InSb ((001) plane strained biaxially by +2%) was studied in DFT (PBE) (remark: without LO-TO splitting), where its highest-frequency Γ mode without LO–TO splitting equals 163 cm-1. Experiment gives unstrained InSb (zinc blende, F-43m) a highest zone-centre phonon of 180 cm⁻¹ (Raman spectroscopy).

TaVS<sub>5</sub> [No. 107] was studied in DFT-LDA (remark: without LO-TO splitting), where its highest-frequency Γ mode without LO–TO splitting equals 539 cm-1.

NaHgP [P63mc] was studied in DFT (PBEsol) (remark: without LO-TO splitting), where its highest-frequency Γ mode without LO–TO splitting equals 230 cm-1.

Ga<sub>3</sub>PAsSb [No. 156] was studied in DFT (PBE) (remark: without LO-TO splitting), where its highest-frequency Γ mode without LO–TO splitting equals 319 cm-1.

wurtzite BP [P63mc] (at 7.5 GPa) was studied in GFN1-xTB (tight binding) (remark: without LO-TO splitting), where its highest-frequency Γ mode without LO–TO splitting equals 826 cm-1. As measured, BP (zinc blende, F-43m) at ambient pressure has a highest zone-centre phonon of 794 cm⁻¹ (300 K, Raman scattering).

Be3ZnO4 [Amm2] (+1.5% uniaxial strain along [010]) was studied in MACE-MPA-0 (machine-learned potential) (remark: without LO-TO splitting), where its highest-frequency Γ mode without LO–TO splitting equals 871 cm-1.

Within DFT (PBEsol), Na<sub>2</sub>Te<sub>3</sub> [No. 64] (remark: without LO-TO splitting) is found to have a highest-frequency Γ mode without LO–TO splitting of 157 cm-1.

V<sub>2</sub>MoRu [No. 225] (1.5 GPa) was studied in DFT (PBEsol) (remark: without LO-TO splitting), where its highest-frequency Γ mode without LO–TO splitting equals 253 cm-1.

Sn<sub>2</sub>GeSe<sub>6</sub> [No. 162] ((0001) plane strained biaxially by +2.4%) was studied in rev-vdW-DF2 (remark: without LO-TO splitting), where its highest-frequency Γ mode without LO–TO splitting equals 231 cm-1.

Within SevenNet-0 (machine-learned potential), Lu<sub>2</sub>ScAlO<sub>6</sub> [No. 87] (remark: without LO-TO splitting) is found to have a highest-frequency Γ mode without LO–TO splitting of 807 cm-1.

cubic CsPbF3 [Pm-3m] (+0.5% uniaxial strain along [001]) was studied in CHGNet 0.3.0+D3(BJ) (machine-learned potential) (remark: without LO-TO splitting), where its highest-frequency Γ mode without LO–TO splitting equals 204 cm-1.

Within DFT (PBE), CaS<sub>2</sub> [No. 139] (remark: without LO-TO splitting) is found to have a highest-frequency Γ mode without LO–TO splitting of 463 cm-1.

monoclinic NiP<sub>2</sub> ((100) plane strained biaxially by +0.8%) was studied in DFT (PBEsol) (remark: without LO-TO splitting), where its highest-frequency Γ mode without LO–TO splitting equals 447 cm-1.

WSe<sub>3</sub> [No. 127] was studied in DFT-LDA (remark: without LO-TO splitting), where its highest-frequency Γ mode without LO–TO splitting equals 337 cm-1.

TiAl [No. 187] ((0001) plane strained biaxially by +2%) was studied in MEAM (force field) (remark: without LO-TO splitting), where its highest-frequency Γ mode without LO–TO splitting equals 447 cm-1.

Within MACE-MPA-0 (machine-learned potential), Ti<sub>4</sub>AlC<sub>2</sub>As [No. 187] (remark: without LO-TO splitting) is found to have a highest-frequency Γ mode without LO–TO splitting of 540 cm-1.